carbon in R-3m (-0.8% (0001) biaxial strain) was studied in rev-vdW-DF2, where its lowest optical phonon at the zone centre (negative if imaginary) equals 17.30 cm⁻¹.
LiScTa in P6_3/mmc was studied in PET-OMat-S (machine-learned potential), where its lowest optical phonon at the zone centre (negative if imaginary) equals 85.28 cm⁻¹.
Within DFT-PBE, ordered YSc0.5In0.5N2 in I-4m2 (+1.5% (001) biaxial strain) is found to have a lowest optical phonon at the zone centre (negative if imaginary) of -113.7 cm⁻¹.
Sc2O3 in P-3m1 was studied in DFT-PBEsol, where its lowest optical phonon at the zone centre (negative if imaginary) equals 186.9 cm⁻¹ and its mean electronic relative permittivity equals 5.195. In the lab, Sc2O3 (Ia-3) shows an electronic permittivity of 4 (from n squared).
Within DFT-PBEsol, S2TlY in P6_3/mmc is found to have a lowest optical phonon at the zone centre (negative if imaginary) of 35.90 cm⁻¹, a mean electronic relative permittivity of 7.640, a long-wavelength refractive index (mean over directions) of 2.764 and a birefringence (extraordinary less ordinary index) of 0.138.
Within MACE-MPA-0 (machine-learned potential), NbGa3 in I4/mmm (at 10 GPa) is found to have a lowest optical phonon at the zone centre (negative if imaginary) of 107.6 cm⁻¹.
Within RPBE, a two-dimensional crystal of ferrous bromide (+3% in-plane biaxial strain) is found to have a lowest optical phonon at the zone centre (negative if imaginary) of 75.23 cm⁻¹.
Within PET-OMat-S (machine-learned potential), AsAuCa in P6_3/mmc (+2% (10-10) biaxial strain) is found to have a lowest optical phonon at the zone centre (negative if imaginary) of -28.20 cm⁻¹.
Within MACE-MPA-0 (machine-learned potential), ordered Zr0.25Hf0.75O2 in C222 is found to have a lowest optical phonon at the zone centre (negative if imaginary) of 99.94 cm⁻¹.
ordered Sc0.25Ga0.25Al0.5N in P-42m (under biaxial strain of +1.6% in the (001) plane, other dimensions fixed) was studied in DFT-PBEsol, where its lowest optical phonon at the zone centre (negative if imaginary) equals 204.5 cm⁻¹ and its mean electronic relative permittivity equals 5.774.
FPSnZn in P4/mmm was studied in DFT (r2SCAN), where its lowest optical phonon at the zone centre (negative if imaginary) equals -68.79 cm⁻¹.
Within PET-MAD-S 1.6+D3(BJ) (machine-learned potential), Al3AsPSb in Cm is found to have a lowest optical phonon at the zone centre (negative if imaginary) of 79.90 cm⁻¹.
ordered Ga0.25Al0.75N in P-43m (applied [001]–[110] shear of +5.4%) was studied in CHGNet 0.3.0 (machine-learned potential), where its lowest optical phonon at the zone centre (negative if imaginary) equals 205.2 cm⁻¹.
Nb3VO8 in C222 was studied in SevenNet-0 (machine-learned potential) (remark: doubtful: it relaxed to a cell whose proportions differ from the given one's by over 8%), where its lowest optical phonon at the zone centre (negative if imaginary) equals 41.42 cm⁻¹.
Within PET-OMat-S (machine-learned potential), famatinite Ga0.75Al0.25As (+0.5% (100) biaxial strain) is found to have a lowest optical phonon at the zone centre (negative if imaginary) of 77.08 cm⁻¹.
HfO6Pb2Ru in P4/mmm was studied in SevenNet-0 (machine-learned potential), where its lowest optical phonon at the zone centre (negative if imaginary) equals -124.8 cm⁻¹.
Within DFT (LDA), Al2BInSb4 in Pm is found to have a lowest optical phonon at the zone centre (negative if imaginary) of 30.40 cm⁻¹.
Within DFT (r2SCAN), cubic perovskite LAO (-2% (111) biaxial strain) is found to have a lowest optical phonon at the zone centre (negative if imaginary) of 157.0 cm⁻¹.
Within PET-OMat-S (machine-learned potential), Ti2CoNiSi2 in P21/m is found to have a lowest optical phonon at the zone centre (negative if imaginary) of 129.7 cm⁻¹.
Within DFT-PBEsol, natroxalate (CNaO2) (-1% [010] uniaxial strain) is found to have a lowest optical phonon at the zone centre (negative if imaginary) of 54.45 cm⁻¹, a mean electronic relative permittivity of 2.360 and a long-wavelength refractive index (mean over directions) of 1.536. As measured, unstrained CNaO2 (P21/c) has a refractive index of 1.415 (at 589 nm, least principal value).
iridium in Fd-3m was studied in DFT (r2SCAN), where its lowest optical phonon at the zone centre (negative if imaginary) equals -132.5 cm⁻¹.
2H-tungsten diselenide in P6_3/mmc (-2.25% (0001) biaxial strain) was studied in GFN1-xTB (tight binding), where its lowest optical phonon at the zone centre (negative if imaginary) equals 24.94 cm⁻¹.
GaN5Sc3Y in R3m (constrained to the YSc3InN5 lattice) was studied in DFT (r2SCAN), where its lowest optical phonon at the zone centre (negative if imaginary) equals 51.51 cm⁻¹.
Within Stillinger-Weber (force field), HgZnS2 in R3m is found to have a lowest optical phonon at the zone centre (negative if imaginary) of 74.73 cm⁻¹.
Rh3Th in Pm-3m was studied in DFT (LDA), where its lowest optical phonon at the zone centre (negative if imaginary) equals 115.2 cm⁻¹.
Co2NiPt in Cmmm was studied in PET-OMat-S (machine-learned potential), where its lowest optical phonon at the zone centre (negative if imaginary) equals 76.70 cm⁻¹.
ordered WS0.5Se0.5Te in P3m1 (+1.5% (0001) biaxial strain) was studied in rev-vdW-DF2, where its lowest optical phonon at the zone centre (negative if imaginary) equals 23.08 cm⁻¹.
Li2O6PTa in P4/m was studied in SevenNet-l3i5 (machine-learned potential), where its lowest optical phonon at the zone centre (negative if imaginary) equals -543.3 cm⁻¹.
t-hafnia (under biaxial strain of +2% in the (001) plane, other dimensions fixed) was studied in DFT-PBE, where its lowest optical phonon at the zone centre (negative if imaginary) equals -75.79 cm⁻¹, its mean electronic relative permittivity equals 5.040, its long-wavelength refractive index (mean over directions) equals 2.245 and its birefringence (extraordinary less ordinary index) equals -0.165. In the lab, unstrained HfO2 (phase not stated) shows an electronic permittivity of 4 (from refractive index squared) and a refractive index of 1.95 (infrared).
Within DFT (r2SCAN), Ti2CrPt in Fm-3m is found to have a lowest optical phonon at the zone centre (negative if imaginary) of 205.9 cm⁻¹.
ordered NaTa0.5Nb0.5O3 in Fm-3m was studied in MACE-MPA-0 (machine-learned potential), where its lowest optical phonon at the zone centre (negative if imaginary) equals -116.8 cm⁻¹.
Within MACE-MPA-0 (machine-learned potential), ordered Hf0.25Zr0.25Ti0.5N in Pmmm is found to have a lowest optical phonon at the zone centre (negative if imaginary) of 81.84 cm⁻¹.